{"formula": "CuBiO2", "sg": "P2_1/m, #11", "xc": "GW (G0W0@PBE)", "computed smallest direct gap [eV]": 1.544}
{"formula": "CsUO3Br", "sg": "P21/m", "case": "+1% uniaxial strain along [010]", "xc": "HSE", "computed smallest direct gap [eV]": 3.583}
{"formula": "HfSn4S8Se2", "sg": "C2/m, #12", "case": "-3% equibiaxial strain in (001)", "xc": "rev-vdW-DF2", "remark": "doubtful: the gap is so narrow that the bands may be crossed or inverted", "computed smallest direct gap [eV]": 0.757}
{"formula": "SbIn3Se6", "sg": "P2_1/m, #11", "xc": "HSE", "computed smallest direct gap [eV]": 1.720}
{"formula": "NaSrSb", "sg": "P6_3/mmc, #194", "case": "uniaxial [1-100] strain of +1%, laterally clamped", "xc": "SCAN+rVV10", "computed smallest direct gap [eV]": 0.174}
{"formula": "C6H8N8O8", "sg": "C2/m, #12", "case": "under an applied pressure of 6 GPa", "xc": "DD-PBE0", "computed smallest direct gap [eV]": 2.444}
{"formula": "KFeSe2", "sg": "C2/c, #15", "xc": "AM05", "computed smallest direct gap [eV]": 0.637}
{"formula": "MgTiSi2O7", "sg": "C2", "xc": "r²SCAN", "computed smallest direct gap [eV]": 3.713}
{"formula": "C14H4S12", "sg": "P-1, #2", "case": "biaxially strained by -3% in the (001) plane, cell otherwise fixed", "xc": "r²SCAN+D3(BJ)", "computed smallest direct gap [eV]": 1.100}
{"formula": "La3Ga5SnO14", "sg": "P321, #150", "case": "biaxially strained by -3% in the (0001) plane, cell otherwise fixed", "xc": "HSE", "computed smallest direct gap [eV]": 5.573, "energy difference ΔE with respect to the unstrained lattice [meV atom⁻¹]": 24.17, "average in-plane normal stress (+ tensile, − compressive) [GPa]": -10.00, "experimental value": "unstrained La3Ga5SnO14 (P321): band gap = 4.6 eV (UV-vis absorption edge)"}
{"formula": "C10H4N2S2", "sg": "P21/c", "case": "+3% biaxial strain in the (010) plane, other dimensions held", "xc": "DD-r²SCANH", "computed smallest direct gap [eV]": 3.971}
{"formula": "RhBiSe", "sg": "P213", "case": "+2% biaxial strain in the (111) plane", "xc": "mBJ", "computed smallest direct gap [eV]": 0.766}